compound  space group  case  method  remark  result  experimental value
Zr2SnTiO8  I-42m  -  MACE-MPA-0+D3(BJ) (machine-learned potential)  doubtful: the cell is unstable against strain in DFT  stiffness matrix element C11 389.5 GPa; stiffness matrix element C12 134.6 GPa; stiffness matrix element C13 110.3 GPa; stiffness matrix element C33 271.5 GPa; stiffness matrix element C44 10.15 GPa  -
ordered W$_{0.25}$Mo$_{0.75}$Se$_2$  No. 25  biaxial ε$_∥$ = +0.75%, (010) plane  r2SCAN+rVV10  doubtful  CBM effective mass 0.90 mₑ  -
cubic silver(I) oxide  No. 224  -2.4% (001) biaxial strain, out-of-plane dimension fixed  LAK  -  computed band gap 0.41 eV  unstrained Ag2O (Pn-3m): band gap = 1.2 eV (approximate value)
Ga3As2Sb  I-4m2  on the lattice of Al3As2Sb  PET-OMAD-S (machine-learned potential)  -  stiffness matrix element C44 43.66 GPa; Poisson's ratio (Voigt–Reuss–Hill average) 0.243; longitudinal sound velocity v$_l$ (polycrystalline) 4.301 km s⁻¹; transverse elastic wave velocity in the polycrystal 2.505 km s⁻¹; elastic Debye temperature θ$_D$ 283.5 K  -
MgCdSn2P4  I-4  +3% biaxial strain in the (001) plane, other dimensions held  HSE06@PBE  -  computed band gap 1.24 eV  -
Mg2TiGeO6  R3  -1.6% biaxial strain in the (10-10) plane  PBE+U  -  computed smallest valence-to-conduction band gap at the same k-point 3.645 eV  -
BiScAl2O6  I-42m  -  hybrid DFT (HSE06)  -  computed smallest valence-to-conduction band gap at the same k-point 3.824 eV  -
CuGaSSe  No. 156  under uniaxial strain of +1.5% in the [0001] direction  DFT (r2SCAN)  -  average volume per atom 20.7 A^3/atom  -
HfNbN2  Imma  at 5 GPa  DFT-PBEsol  -  average volume per atom 10.7 A^3/atom  -
SnH$_2$  No. 139  -  DFT (LDA)  -  computed band gap 0.00 eV  -
Mo6SbS8  R-3  +4.5% biaxial strain in the (0001) plane  DFT (r2SCAN)  -  average volume per atom 19.8 A^3/atom  -
TaMn$_2$Al  No. 225  -  DFT-PBEsol  -  electronic density of states near the Fermi level (within about 0.2 eV) 0.770 states/eV per atom; average electron speed at the Fermi level 2.286 10⁵ m/s; spin polarization near the Fermi level -93.06 %; largest on-site spin moment 1.133 μ_B  -
K$_4$SrSe$_2$F$_2$  No. 123  -  PBE+D3(BJ)  -  lattice constant a 4.703 Å; unit cell dimension c 14.62 Å; density 2.258 g/cm^3; avg. NN distance r$_{NN}$ 2.765 Å; minimum first-shell distance around K 2.515 Å; distance from K to its farthest first-shell neighbor 2.515 Å  -
hexagonal LiO  P63/mmc  -0.5% uniaxial strain along [11-20]  DFT-PBEsol  -  strain energy per atom 0.156 meV atom⁻¹; longitudinal stress in uniaxial tension (+) or compression (−) -0.776 GPa  -
GeSi$_2$C$_2$  No. 160  pressure: 1 GPa  GFN1-xTB (tight binding)  doubtful: it relaxed to a cell whose proportions differ from the given one's by over 8%  average volume per atom 13.8 A^3/atom  -
YPd$_3$N$_2$I$_2$  No. 9  -  DFT-PBE  -  lattice constant a 11.10 Å; cell length b 11.55 Å; unit cell dimension c 5.927 Å; density 6.155 g/cm^3; avg. NN distance r$_{NN}$ 2.208 Å; conventional-cell β 101.6 degrees  -
VFeBi  No. 216  -  DFT (r2SCAN)  -  computed band gap 0.64 eV  -
Ga$_5$AlN$_6$  No. 8  -  LAK  -  computed band gap 2.89 eV  -
GeS (germanium monosulfide)  No. 194  -  MACE-MPA-0 (machine-learned potential)  doubtful: it includes the strain energy of another functional's geometry  ΔH$_f$ -0.15 eV/atom  GeS (orthorhombic, Pnma): formation enthalpy = -69 kJ/mol
BaPbTi$_2$O$_6$  No. 38  under uniaxial strain of -0.8% in the [001] direction  DFT-PBEsol  -  distance from Ba to its farthest first-shell neighbor 2.889 Å; average strain perpendicular to the loading direction 0.122 %  -
cristobalite-type germania  No. 92  -  AM05  -  computed band gap 3.27 eV  GeO2 (rutile, P42/mnm): band gap = 4.68 eV (10 K, optical absorption)
Ba$_3$Sc$_2$S$_6$  No. 139  -  DFT-PBEsol  -  computed band gap 0.96 eV  -
ScInAl$_2$N$_4$  No. 156  -  DFT (r2SCAN)  -  frequency of the lowest Γ-point optical mode (negative values denote imaginary frequencies) 77.08 1/cm; one-third of the trace of the high-frequency dielectric tensor 5.427; mean long-wavelength refractive index 2.330  -
LaFeO$_3$ (lanthanum orthoferrite)  No. 167  pressure: 4 GPa  SCAN  -  computed band gap 0.00 eV  -
Mo2SSe3  -  sheet  HSE06@PBE  -  computed band gap 1.93 eV  -
TiSTe  P3m1  on the lattice of WSTe  PBE+D3(BJ)  doubtful  electronic density of states near the Fermi level (within about 0.4 eV) 0.789 states/eV per atom  -
Fe$_3$Co$_2$Pd$_5$  No. 12  biaxial ε$_∥$ = -0.8%, (100) plane  DFT (LDA)  -  net magnetic moment μ 1.43 μ_B/atom  -
cubic ZrO2  Fm-3m  -  WC  -  CBM effective mass 0.78 mₑ  -
ordered Sn$_{0.5}$Ge$_{0.5}$O$_2$  No. 65  +2.25% shear deformation between [100] and [001]  DFT-PBE  without LO-TO splitting  ω$_{max}$(Γ) 727 1/cm  -
α-beryllium chloride  No. 72  -  r2SCAN+D3(BJ)  -  direction-averaged hole mass m$_h$ (harmonic mean) 2.853 mₑ  -
W$_3$Ag  No. 65  pressure: 3 GPa  CHGNet 0.3.0 (machine-learned potential)  -  average volume per atom 16.3 A^3/atom  -
Ru$_5$Rh  No. 187  -  DFT-PBEsol  -  lattice constant a 2.693 Å; unit cell dimension c 12.77 Å; density 12.59 g/cm^3; avg. NN distance r$_{NN}$ 2.620 Å  -